Simulation summary

We ran MACE-MPA-0 (machine-learned potential) on NiRhAl2 (space group I-4m2, no. 119) and found that its lowest zone-centre optic mode frequency (negative when imaginary) is 133.6 cm⁻¹.
We ran LDA on Na2GeBrCl3 (space group Amm2, no. 38) and found that its m_e* is 0.58 mₑ.
When 3R-WS2 (-0.8% [1-100] uniaxial strain) is calculated with LDA, the computed E_gap is 1.07 eV. When unstrained WS2 (3R, R3m) is measured, the optical gap is 2.07 eV.
We ran PBEsol on β-MoB (space group Cmcm) (+0.8% biaxial strain in the (001) plane) and found that its volume per atom is 10.3 A^3/atom. Experimentally, unstrained MoB (I41/amd) has a volume of 10.23 Å³/atom (diffraction).